GaN (P-6m2) by optB88-vdW => elastic stiffness c33 29.55 GPa, elastic stiffness c44 14.70 GPa
BiSbSe<sub>2</sub>Te (R3m) by DFT (LDA) => elastic stiffness c33 55.43 GPa, elastic stiffness c44 33.90 GPa, polycrystalline Poisson's ratio ν (Hill average) 0.246
cinnabar-type HgSe (P3221) by PBE+D3(BJ) => elastic stiffness c33 54.12 GPa, elastic stiffness c44 19.38 GPa, polycrystalline Poisson's ratio ν (Hill average) 0.284; vs measured: HgSe (F-43m): Poisson's ratio 0.361 (isotropic average of measured elastic constants)
Zn2SSe (P-4m2) by DFT-PBE => elastic stiffness c33 87.18 GPa, elastic stiffness c44 40.64 GPa, polycrystalline Poisson's ratio ν (Hill average) 0.297, longitudinal wave speed c<sub>L</sub> in a polycrystal 4.750 km/s, isotropic aggregate V<sub>S</sub> 2.554 km/s, Debye characteristic temperature from elastic data 303.7 K
hexagonal WO<sub>3</sub> (P6/mmm) by DFT-PBE => elastic stiffness c33 586.4 GPa, elastic stiffness c44 57.49 GPa, polycrystalline Poisson's ratio ν (Hill average) 0.241, longitudinal wave speed c<sub>L</sub> in a polycrystal 7.269 km/s, isotropic aggregate V<sub>S</sub> 4.247 km/s, Debye characteristic temperature from elastic data 564.8 K; vs measured: WO3 (phase not stated): Debye temperature 380 K (1 to 55 K, calorimetric, heat capacity)
In4TeSeS2 (P3m1) by DFT (LDA) => elastic stiffness c33 42.64 GPa, elastic stiffness c44 12.75 GPa, polycrystalline Poisson's ratio ν (Hill average) 0.289
HfSnSe4 (P-3m1) by PBE+D3(BJ) => elastic stiffness c33 38.90 GPa, elastic stiffness c44 10.32 GPa, polycrystalline Poisson's ratio ν (Hill average) 0.239
KSnP (P6<sub>3</sub>mc), using the KSnAs cell parameters by DFT-PBEsol => elastic stiffness c33 33.78 GPa, elastic stiffness c44 13.38 GPa, polycrystalline Poisson's ratio ν (Hill average) 0.203, longitudinal wave speed c<sub>L</sub> in a polycrystal 3.550 km/s, isotropic aggregate V<sub>S</sub> 2.167 km/s, Debye characteristic temperature from elastic data 226.9 K
CuAu-ordered InGaP2 (P-4m2) by DFT-r2SCAN => elastic stiffness c33 119.1 GPa, elastic stiffness c44 55.88 GPa, polycrystalline Poisson's ratio ν (Hill average) 0.262, empirically estimated Vickers hardness 6.567 GPa, longitudinal wave speed c<sub>L</sub> in a polycrystal 5.490 km/s, isotropic aggregate V<sub>S</sub> 3.120 km/s
In<sub>2</sub>GaAlO<sub>6</sub> (P-6m2) by DFT-PBEsol => elastic stiffness c33 298.2 GPa, elastic stiffness c44 101.9 GPa, polycrystalline Poisson's ratio ν (Hill average) 0.311, longitudinal wave speed c<sub>L</sub> in a polycrystal 6.960 km/s, isotropic aggregate V<sub>S</sub> 3.645 km/s, Debye characteristic temperature from elastic data 541.7 K
alpha-quartz GeO<sub>2</sub> by DFT-PBEsol => elastic stiffness c33 102.8 GPa, elastic stiffness c44 31.68 GPa, longitudinal wave speed c<sub>L</sub> in a polycrystal 4.091 km/s, isotropic aggregate V<sub>S</sub> 2.430 km/s, Debye characteristic temperature from elastic data 335.4 K; vs measured: C33 118 GPa (single crystal, Brillouin scattering), C44 38.6 GPa (single crystal, Brillouin scattering), longitudinal speed of sound 4.1 km/s (α-quartz, polycrystal), transverse speed of sound 2.55 km/s (α-quartz, polycrystal); GeO2 (rutile, P42/mnm): Debye temperature 773.3 K (293 K, from elastic constants, Hill average of single-crystal elastic constants, ultrasonic pulse)
Ce3ZrO8 (P4/mmm) by DFT-PBEsol => elastic stiffness c33 395.8 GPa, elastic stiffness c44 55.16 GPa, polycrystalline Poisson's ratio ν (Hill average) 0.321, longitudinal wave speed c<sub>L</sub> in a polycrystal 6.708 km/s, isotropic aggregate V<sub>S</sub> 3.444 km/s, Debye characteristic temperature from elastic data 494.6 K